Computed values

When the orthorhombic Ta<sub>5</sub>Mo(010) surface in Cmmm (13.8 Å thick layer) is calculated with EAM (force field), the surface energy is 2.06 J/m².
We ran r²SCAN on V substituting for Ti in HfTiSi in P31m (1 in 9) and found that its density of states within about 0.4 eV of the Fermi level is 0.529 states/eV per atom.
We ran GGA-PBEsol on an O<sub>i</sub><sup>0</sup> center in monoclinic Ba<sub>2</sub>TiSe<sub>4</sub> in P2<sub>1</sub>/m (relative to the pure elements, supercell of 28 atoms) and found that its defect formation energy is -1.53 eV.
When a Va<sub>Cu</sub><sup>0</sup> center in orthorhombic Cs<sub>2</sub>AgCuO<sub>4</sub> in Amm2 (periodic cell with 32 atoms) is calculated with r2SCAN0, the calculated gap between filled and empty levels is 1.944 eV, the net spin moment of the cell is 3 μB and the largest spin moment on one atom is 0.872 μB.
When a Pb<sub>Mo</sub> center in scheelite-type CaMoO<sub>4</sub> in I4<sub>1</sub>/a (sublattice concentration 1/8) is calculated with DD-r2SCANH (remark: doubtful), the calculated widest gap near the Fermi level is 1.885 eV. Experiment gives undoped CaMoO4 (tetragonal scheelite, I41/a) a band gap of 4.5 eV (single crystal, optical absorption).
When SrCaY₄O₈ in No. 38 is calculated with mBJ, the mean electron mass is 0.87 electron masses.
When a Sr<sub>La</sub> center in orthorhombic La<sub>2</sub>CuO<sub>4</sub> (sublattice concentration 1/8) is calculated with WC, the density of states within about 0.4 eV of the Fermi level is 0.188 states/eV per atom.
When a Va<sub>Pd</sub><sup>0</sup> center (next to 2 Ge and 9 Pd) in orthorhombic Pd<sub>4</sub>Ge in Cmmm (periodic cell with 30 atoms) is calculated with HSE, the density of states within about 0.4 eV of the Fermi level is 0.309 states/eV per atom.